AM05 predicts that Hf2Ti2CN3 [Pmmm] has a volume per atom of 11 Å³/atom.

SevenNet-l3i5 (machine-learned potential) predicts that Ag2Sn intermetallic [#15] has a volume per atom of 20 Å³/atom.

HSE06 hybrid DFT predicts that chalcopyrite ZnGeSb2 [#122] ((001)-plane biaxial strain: -1.5%) has a volume per atom of 28 Å³/atom.

PET-OMAD-S (machine-learned potential) gives ordered Al0.5In0.5N [#26] a Hill shear modulus of 75.40 GPa, a VRH-averaged elastic modulus E of 195.6 GPa, a ν (Hill average) of 0.297, an empirical-model Hv of 11.39 GPa, a polycrystalline P-wave velocity of 6.879 km/s and a transverse sound velocity vt of the polycrystalline aggregate of 3.697 km/s.

r2SCAN meta-GGA gives barium strontium calcium telluride (BaSr2CaTe4) [#10] ((100)-plane biaxial strain: +1%, cell clamped out of plane) a mean nearest-neighbour distance of 3.356 Å, a shortest bond length from Te to its first coordination sphere of 3.327 Å and a longest Te bond length in the first coordination shell of 3.447 Å.

r2SCAN meta-GGA gives ZnSnBi2 intermetallic [#160] (remark: without LO-TO splitting) an ω_max(Γ) of 179 cm^-1.

HSE06 hybrid DFT gives Ti3VCN3 [#160] an electronic DOS in a window of about ±0.2 eV centered on the Fermi energy of 0.298 states/eV per atom.

vdW-DF-C09 gives Ru2Pt intermetallic [#139] a calculated energy gap of 0.0 eV.

HISS+SOC predicts that Al5N2PAs2 [#8] has a volume per atom of 16 Å³/atom.

HSEsol gives rubidium gold bromide (Rb2AuBr) [#225] an electron effective mass m* of 0.46 m₀.

DFT (PBEsol) gives B1 indium mononitride ((110)-plane biaxial strain: -2.4%) a strain energy per atom of 17.26 meV per atom and an average in-plane normal stress (+ tensile, − compressive) of -9.458 GPa.

DFT (PBEsol) predicts that Sr4SiGeO8 [#22] has a bulk modulus B0 of 88 GPa.

r2SCAN meta-GGA gives barium hafnium oxide (Ba3Hf2O7) [#139] ((100)-plane biaxial strain: -0.75%) a calculated energy gap of 4.2 eV.

HSE06 hybrid DFT gives CsBrF2 [#166] ((0001)-plane biaxial strain: +0.75%) a calculated energy gap of 4.8 eV.

DFT (PBEsol) predicts that Ba2CdB2O6 [C2/m] (+3% uniaxial strain along [010], other dimensions held) has a lowest zone-center optical phonon frequency (negative if imaginary) of 74.61 cm^-1, an average electronic part of the relative permittivity of 3.649 and a polarization-averaged long-wavelength refractive index of 1.910.

DFT (PBEsol) gives ZrNb5N6 [R32] an e-ph resistivity at 300 K (I ∥ ab) of 21.58 μΩ-cm, a c-axis electron-phonon resistivity at 300 K of 30.24 μΩ-cm, an electron-phonon mass enhancement parameter λ of 0.187 and a conduction-electron mean free path at 300 K of 9.412 nm.

MGGAC predicts that RuIr intermetallic [#129] has a calculated energy gap of 0.0 eV.

In experiments on SrCl2 (Fm-3m), the electronic permittivity is 2.72 (fluorite, low temperature) and the refractive index is 1.6. DFT (PBEsol) predicts that fluorite-type strontium dichloride has an average electronic part of the relative permittivity of 3.017, a polarization-averaged long-wavelength refractive index of 1.737 and a ne − no of 0.000.

MVS predicts that aluminum orthoniobate [#65] has an electron effective mass m* of 0.94 m₀.

HSE06 hybrid DFT gives aluminum silicide (Al2Si) [#129] a volume per atom of 16 Å³/atom.

PBEsol+D3(BJ) predicts that BaHgAsH [P4/nmm] (remark: doubtful: it includes the strain energy of another functional's geometry) has an enthalpy of formation of -0.6 eV atom⁻¹.

DFT (PBEsol) gives Mg2BeSe3 [Cc] an enthalpy of formation of -1.0 eV atom⁻¹.

r2SCAN meta-GGA gives HfAuGa intermetallic [#187] (remark: doubtful: the cell's symmetry or starting geometry may have kept it from a lower structure) an electronic DOS in a window of about ±0.4 eV centered on the Fermi energy of 0.437 states/eV per atom.

DFT (PBEsol) gives tetragonal BaNi2P4 an electronic DOS in a window of about ±0.2 eV centered on the Fermi energy of 0.393 states/eV per atom.

HSE06 hybrid DFT gives ruthenium platinum oxide (RuPtO4) [#65] (remark: doubtful) a frequency of the highest optical mode at Γ in the computed cell of 797.5 cm^-1.

When unstrained AgAlO2 (3-layer polytype, R-3m) is measured, the highest zone-centre phonon is 711 cm⁻¹ (powder, Raman). GAM predicts that silver aluminium oxide [#194] ((11-20)-plane biaxial strain: +1.5%, cell clamped out of plane) (remark: without LO-TO splitting) has an ω_max(Γ) of 707 cm^-1.

HSE06 hybrid DFT gives tantalum tungsten nitride (TaWN2) [#157] (remark: doubtful) an electronic DOS in a window of about ±0.4 eV centered on the Fermi energy of 0.410 states/eV per atom.

As measured, YGe (Cmcm) has a resistivity of 79 μΩ cm (298 K). DFT (PBEsol) predicts that CrB-type YGe has an electrical resistivity at 300 K of 25 μΩ-cm.

When unstrained ZnAl2O4 (spinel, Fd-3m) is measured, the static permittivity is 8.5 (ceramic, microwave frequency). r2SCAN meta-GGA gives gahnite (zinc aluminate) ([111] axis strained uniaxially by -1.5%) a low-frequency dielectric constant of 8.

PET-OMAD-S (machine-learned potential) predicts that SnHf2SiO8 [#71] has a volume per atom of 11 Å³/atom.

When unstrained ZrC (Fm-3m) is measured, the zone-centre TO phonon is 13 THz (zone-centre optical mode, TO and LO not distinguished). DFT-LDA gives rock salt zirconium(IV) carbide [#225] ((110)-plane biaxial strain: +3%) (remark: without LO-TO splitting) an ω_max(Γ) of 450 cm^-1.

DFT (PBEsol) predicts that aluminium orthovanadate [#63] has an average electronic part of the relative permittivity of 4.122 and a polarization-averaged long-wavelength refractive index of 2.030.